DFT results

- rubidium potassium technetium oxide (Rb2KTcO4) in I-4, (100)-oriented surface, slab thickness = 6.3 Å: SCAN+rVV10 E_vac − E_VBM 2.7 eV
- francium silver fluoride (Fr2AgF6) in Fm-3m, neutral vacant Ag site (VAg), 36-atom host supercell, chemical potentials taken from the elemental phases: r²SCAN (remark: doubtful) defect formation enthalpy ΔHf 7.5 eV
- potassium indium oxide (KInO2) in R-3m, neutral vacant K site (VK), 28 atoms per supercell: MS0 total spin magnetic moment of the cell 1 μB, max. atomic spin moment ms 0.094 μB
- nickel silver fluoride (NiAgF2) in R-3m, (11-20)-oriented surface, slab thickness = 5.8 Å: r²SCAN (remark: doubtful) work function 4.1 eV
- Mg2Sc2Cu in I4/mmm, (110) surface, 4.6 Å film: PBEsol surface energy γ 1.1 J/m^2
- dialuminium titanium pentaoxide in Cmc2_1, Si dopant on an Al site (SiAl) (site 1 of 2), substituted fraction x = 1/12: PBEsol ΔE_sub 1.9 eV
- CaNi4O8 in R-3m, Sb substituting for Ni (site 2 of 2), 1 in 8: BEEF-vdW electronic DOS in a window of about ±0.4 eV centered on the Fermi energy 0.454 states/eV per atom, DOS spin polarization near EF 29.70 %, total spin magnetic moment of the cell 4.871 μB, max. atomic spin moment ms 1.510 μB
- gadolinium nickel arsenide (Gd2Ni12As7) in P-6, Y dopant on a Gd site (YGd) (15-fold site), substituted fraction x = 1/4: r²SCAN ΔE_sub -0.1 eV
- AlZn2NO2 in Cmc2_1: r2SCAN+D3(BJ)-ATM enthalpy of formation -1.7 eV per atom
- lithium magnesium oxide (Li3MgO) in R-3m: LDA (VWN) electronic DOS in a window of about ±0.4 eV centered on the Fermi energy 0.410 states/eV per atom
- Zn4Ag3LiPd4Ba4 in R3m: r²SCAN density ρ 6.571 g/cm3, average nearest-neighbour interatomic distance 2.781 Å, a-axis length 9.027 Å, lattice parameter c 16.84 Å, average distance from Ag to its 6 nearest neighbors 2.751 Å, average distance from Li to its 6 nearest neighbors 2.655 Å
- SrLaY2Co in P4/mmm: r²SCAN electronic DOS in a window of about ±0.4 eV centered on the Fermi energy 1.085 states/eV per atom
- Zn3BeSeTe3(010) surface in Cm, slab thickness = 4.1 Å: r²SCAN surface energy γ 0.2 J/m^2
- Nb-V-Mo compound Nb4V2Mo3 in P-3m1, (10-10)-oriented surface, slab thickness = 7.8 Å: HSE06 work function 3.8 eV
- Hf6NbC4N3 in Cm, neutral Hf vacancy (site 4 of 6), 42-atom cell: r²SCAN electronic DOS in a window of about ±0.4 eV centered on the Fermi energy 0.242 states/eV per atom
- triclinic cupric tungstate(100) surface in P-1, slab thickness = 13.9 Å: PBEsol (remark: not the ground state; doubtful) work function 5.4 eV
- hafnium trisulphide in P2_1/m: r2SCAN+rVV10 a-axis length 5.105 Å, unit-cell parameter b 3.596 Å, lattice parameter c 8.982 Å; vs measured: a = 5.114, b = 3.608, c = 8.974 Å (monoclinic ZrSe3-type, powder XRD, on the paper's own axes)
- Nb2CN(11-20) surface in P-6m2, slab thickness = 7.5 Å: r²SCAN work function 4.0 eV
- cadmium monosulfide in Pmmn: HSE06 calculated E_gap 2.2 eV; vs measured: CdS (phase not stated): band gap 2.42 eV (direct, bulk)
- Sc-Ir-Ga compound ScIrGa in Pnma, Pb dopant on a Ga site (PbGa), substituted fraction x = 1/8: LDA electronic DOS in a window of about ±0.4 eV centered on the Fermi energy 0.536 states/eV per atom
- titanium ruthenium nickel germanide (Ti2RuNiGe2) in Pmn2_1: PBEsol (remark: without LO-TO splitting) ω_max(Γ) 310 1/cm
- La2Se2HF in P-6m2, neutral La interstitial (La_i), 24 atoms per supercell: HSE06 calculated maximum gap around the Fermi energy 2.500 eV, calculated HOMO-LUMO gap 0.000 eV
- o-hafnium(IV) oxide in Pca2_1, Mg dopant on a Hf site (MgHf), substituted fraction x = 1/8: WC total spin magnetic moment of the cell 2 μB, max. atomic spin moment ms 0.344 μB
- Mn-Co-Ni compound Mn3Co5Ni2 in P4mm, Fe dopant on a Co site (FeCo) (site 1 of 5), doped with 20% iron: PBEsol+SOC (remark: not the ground state) electronic DOS in a window of about ±0.4 eV centered on the Fermi energy 1.367 states/eV per atom, max. atomic spin moment ms 2.369 μB, magnitude of the largest atomic orbital magnetic moment 0.064 μB